Computed values

NaLiAl2O4 in Pc (+2% biaxial strain in the (100) plane) was studied in PBE (remark: doubtful), where its hole effective mass (harmonic mean over directions) equals 2.745 m0. Hf3ZrO8 in #25 ([001] axis strained uniaxially by -0.5%) was studied in LDA (remark: doubtful), where its hole effective mass (harmonic mean over directions) equals 1.138 m0. Within PW91, an isolated sheet of cadmium(II) fluoride (ε_biax = +1% in plane) (remark: doubtful) is found to have a hole effective mass (harmonic mean over directions) of 3.402 m0. In2GaAlO6 in Cm was studied in optB88-vdW (remark: doubtful), where its hole effective mass (harmonic mean over directions) equals 2.561 m0. Si5GeN8 in #6 (biaxial ε∥ = +1.5%, (001) plane) was studied in PBE, where its hole effective mass (harmonic mean over directions) equals 1.078 m0, its E(ε) − E(0) equals 6.434 meV per atom and its avg. in-plane stress (+ = tension) equals 6.237 GPa. Within PBE+D3, CaMg2Bi2 in P-3m1 is found to have a hole effective mass (harmonic mean over directions) of 0.099 m0. When it is measured, the hole mass is 0.46 m_e (single crystal, density-of-states mass from room-temperature Seebeck and Hall data). Within PBE, an isolated sheet of HfZrSn4S12 (uniaxial ε = +1% along the shortest lattice translation) is found to have a hole effective mass (harmonic mean over directions) of 0.404 m0, an E(ε) − E(0) of 0.712 meV per atom and a uniaxial stress as force per unit width (positive for tension) of 0.673 N/m. La2GeSiO7 in #8 was studied in PBE (remark: doubtful), where its hole effective mass (harmonic mean over directions) equals 3.151 m0. SiGe5N8 in #9 ((001) in-plane biaxial strain of -2.4%, no out-of-plane cell relaxation) was studied in PBEsol (remark: doubtful), where its hole effective mass (harmonic mean over directions) equals 1.644 m0. BaSnZr2O6 in #25 (biaxial ε∥ = -2.4%, (010) plane) was studied in PBE (remark: doubtful), where its hole effective mass (harmonic mean over directions) equals 1.770 m0. Within vdW-DF-cx, BaSrTi2O6 in P4/mmm (+4.5% shear strain between [110] and [001]) is found to have a hole effective mass (harmonic mean over directions) of 1.148 m0. In2AlP2As in I-4m2 was studied in PBE, where its hole effective mass (harmonic mean over directions) equals 0.170 m0. CsPbBr2Cl in #123 (biaxial ε∥ = -0.8%, (100) plane) was studied in r2SCAN, where its hole effective mass (harmonic mean over directions) equals 0.181 m0, its E(ε) − E(0) equals 1.140 meV per atom and its avg. in-plane stress (+ = tension) equals -0.497 GPa. Within r2SCAN, WMoS2Se2 in Pm (+1.5% biaxial strain in the (001) plane) is found to have a hole effective mass (harmonic mean over directions) of 0.711 m0. Within PBE, HfTiN2F2 in #115 (remark: doubtful) is found to have a hole effective mass (harmonic mean over directions) of 1.433 m0. Within rev-vdW-DF2, GeBi2Sb2Te7 in #156 ((0001) in-plane biaxial strain of +1.5%, no out-of-plane cell relaxation) (remark: doubtful: the gap is so narrow that the bands may be inverted) is found to have a hole effective mass (harmonic mean over directions) of 0.084 m0. Within r2SCAN, WMoS4 in Pm (+1.5% biaxial strain in the (001) plane) is found to have a hole effective mass (harmonic mean over directions) of 0.583 m0. Within PBEsol, PbMgS2 in #160 (at 6 GPa) (remark: doubtful) is found to have a hole effective mass (harmonic mean over directions) of 0.675 m0. h-boron nitride in #194 ([1-100] axis strained uniaxially by +0.8%) was studied in rev-vdW-DF2 (remark: doubtful), where its hole effective mass (harmonic mean over directions) equals 1.035 m0. Within LDA, SnZnO2 in #99 (remark: doubtful) is found to have a hole effective mass (harmonic mean over directions) of 0.969 m0. Cd5S4Se in #160 (at 6 GPa) was studied in mBJ, where its hole effective mass (harmonic mean over directions) equals 0.580 m0. SnSi3O8 in #71 was studied in PBE, where its hole effective mass (harmonic mean over directions) equals 1.371 m0. Al3GaAs4 in #215 (biaxial ε∥ = +3%, (111) plane) was studied in PBEsol+D3(BJ), where its hole effective mass (harmonic mean over directions) equals 0.141 m0. Within LDA, an isolated sheet of germanium monoselenide (uniaxial ε = +2.4% along the shortest lattice translation) (remark: doubtful) is found to have a hole effective mass (harmonic mean over directions) of 0.094 m0.